DFT-PBEsol predicts that Mo2Cr3C2 in C2/m (uniaxial strain ε = -1.2% along [100]) has a mean atomic volume of 10.2 Å3/atom.
DFT-PBEsol gives CoPtAgAl3 in I4/mmm a mean atomic volume of 13.9 Å3/atom.
DFT-PBEsol gives ordered In0.5Ga0.25Al0.25As in P3m1 a mean atomic volume of 25.5 Å3/atom.
DFT-PBEsol gives Co3CuAl3 in R3m (remark: doubtful) a mean atomic volume of 12.3 Å3/atom.
DFT-r2SCAN gives weberite Na2NiCrF7 (-1.5% equibiaxial strain in (001)) a mean atomic volume of 12.0 Å3/atom. In experiments on unstrained Na2NiCrF7 (Imma), the volume is 12.37 Å³/atom (diffraction).
DFT-PBEsol gives MnPt14Sn in P4/mmm a mean atomic volume of 15.2 Å3/atom.
HISS gives yttrium(III) iodide in P6_3/m a mean atomic volume of 47.1 Å3/atom. In experiments on YI3 (R-3), the volume is 42.23 Å³/atom (293 K, diffraction).
r²SCAN+D3(BJ) gives In2S2Te in R3m (uniaxial strain ε = -1.5% along [0001]) a mean atomic volume of 24.9 Å3/atom.
r²SCAN+rVV10 gives SrSnS2 in Amm2 a mean atomic volume of 24.6 Å3/atom.
DFT-PBEsol predicts that TmAgSe2 in P-421m has a mean atomic volume of 23.3 Å3/atom.
HSE06+D3 predicts that C6H4F8N2O6 in P-1 has a mean atomic volume of 10.8 Å3/atom. Experimentally, it has a volume of 11.69 Å³/atom (293 K, diffraction).
DFT-r2SCAN predicts that RuNi4Al5 in P4/mmm has a mean atomic volume of 12.1 Å3/atom.
optB88-vdW predicts that LaAl2Si2 in P-3m1 has a mean atomic volume of 21.9 Å3/atom.
DFT-r2SCAN gives Au9Zn2Cu in Cmmm a mean atomic volume of 16.4 Å3/atom.
DFT-HSE06 gives Zr12Cu3Ni in I4/mmm a mean atomic volume of 20.2 Å3/atom.
DFT-PBEsol predicts that Sn2Pb3Si3 in Amm2 (-1.5% equibiaxial strain in (001)) has a mean atomic volume of 30.4 Å3/atom.